Simulation summary

Hf substituting for V in VMo (space group Pm-3m) (1 in 16) was studied in HSE, where its density of states within about 0.4 eV of the Fermi level equals 0.692 states/eV per atom.

Ru substituting for Co (site 1 of 2) in Ti6Co7Al16 (space group Fm-3m) (1 in 7) was studied in optB88-vdW, where its density of states within about 0.4 eV of the Fermi level equals 0.775 states/eV per atom, its spin polarisation near the Fermi level equals -4.46 %, its net spin moment of the cell equals 1.563 μB and its largest spin moment on one atom equals 0.140 μB.

Within r²SCAN, Ca3Hg2As2P2 (space group Cm) is found to have a density of states within about 0.4 eV of the Fermi level of 0.078 states/eV per atom and an energy of mixing from Ca3Hg2As4 and Ca3Hg2P4 in the C2/m structure of 7.903 meV/atom.

Within BLYP, Co3PdN (space group Pm-3m) is found to have a density of states within about 0.4 eV of the Fermi level of 1.133 states/eV per atom, a spin polarisation near the Fermi level of -61.58 % and a largest spin moment on one atom of 1.547 μB. As measured, Co3PdN (Pm-3m) has an ordered moment of 1.2 μB (film, for Co, magnetometry).